FeCoAs [F-43m, No. 216] (compare: mixture) was studied in DFT (PBEsol), where its PBEsol equilibrium volume equals 13.45 Å³ per atom, its formation energy calculated with the PBEsol functional equals -0.109 eV/atom and its highest PBEsol on-site magnetic moment equals 2.76 Bohr magnetons.
Experiment gives ScS (Fm-3m) a volume of 17.23 Å³/atom (diffraction) and a formation enthalpy of -413 kJ/mol (NaCl type, 298 K). rock-salt ScS [Fm-3m] (compare: structure) was studied in DFT (PBEsol), where its PBEsol equilibrium volume equals 17.04 Å³ per atom and its formation energy calculated with the PBEsol functional equals -2.009 eV/atom.